Computed values

* BaScAl (space group P4/nmm): SevenNet-l3i5 (machine-learned potential) (remark: doubtful: it relaxed to a cell whose proportions differ from the given one's by over 8%) lowest optical phonon at the zone centre (negative if imaginary) 46.27 cm⁻¹
* 2H-SiC (space group P63mc): AM05 volume 10 Å³ per atom [observed: volume = 10.34 Å³/atom (diffraction)]